First-principles data

Tl2ICl [Amm2], +1% biaxial strain in the (001) plane
functional: HSE06
calculated band gap: 2.34 eV

HfCuZn [P-6m2, #187]
functional: HSE06
calculated band gap: 0.00 eV

Bi2Se3 [C2/m, #12]
functional: DD-r²SCANH
calculated band gap: 0.86 eV
measured: Bi2Se3 (R-3m): optical gap 0.3 eV (infrared transmission and reflection on cleaved flakes)

TaNbRh2Pt2Zn2 [C222, #21]
functional: HSE06
calculated band gap: 0.00 eV

InNbO4 [P2/c, #13], under an applied pressure of 4 GPa
functional: MGGAC
calculated band gap: 4.16 eV

Sc2GaN3 [I4/mmm, #139], (001) in-plane biaxial strain of -1%
functional: r2SCAN
calculated band gap: 0.83 eV

Ti4AlC2Se [P-6m2, #187]
functional: HSE06
calculated band gap: 0.00 eV

K2ZnGeO4 [I-4, #82], keeping the K2CdGeO4 lattice
functional: HSE06
calculated band gap: 4.34 eV

MgCu2GeSe4 [I-42m]
functional: PBEsol
remark: doubtful: the gap is so narrow that the bands may be crossed or inverted
calculated band gap: 0.10 eV

Cd6TeS4Se [Cm, #8]
functional: r²SCAN50
calculated band gap: 4.19 eV

MgCd6SeTe6 [R3m, #160]
functional: r2SCAN
calculated band gap: 1.24 eV

V5Si [Cmmm, #65], under an applied pressure of 4.5 GPa
functional: HISS
calculated band gap: 0.00 eV

ordered AlAs0.8Sb0.2 [I-4m2, #119], +1% strain applied along the [001] axis
functional: PBEsol
calculated band gap: 1.05 eV

WRh2Al [I4/mmm, #139], keeping the TaRh2Al lattice
functional: PBEsol+DMFT
calculated band gap: 0.00 eV

Sr2STe [R3m], on the lattice of Ba2STe
functional: HSE12s
calculated band gap: 2.35 eV

Y2InTaO7 [Ama2, #40]
functional: HSE06
calculated band gap: 4.87 eV

CaRh2GaGe [I4mm, #107]
functional: HSE06
calculated band gap: 0.00 eV

Ag3As [Pm-3m, #221]
functional: r²SCAN+SOC
calculated band gap: 1.58 eV

ordered Ge0.5Si0.5O2 [Cmmm, #65], (001) in-plane biaxial strain of -1%
functional: PBEsol
calculated band gap: 3.18 eV

Ga2AlNP2 [Imm2, #44], under an applied pressure of 4 GPa
functional: AM05
calculated band gap: 0.43 eV

Cd7S3Te4 [Imm2, #44]
functional: HSE06
calculated band gap: 1.03 eV

Sc2AlIn3Se6 [Cm]
functional: BEEF-vdW
remark: doubtful: the cells may differ in a second way, such as a distortion that only some of them made, so their differences needn't come from the stated change
calculated band gap: 0.48 eV

Cr3WSb8 [P422], -3.6% biaxial strain in the (110) plane
functional: r²SCAN+SOC
calculated band gap: 0.00 eV

In3Al2AsSb4 [R3m, #160]
functional: HSE12
calculated band gap: 0.54 eV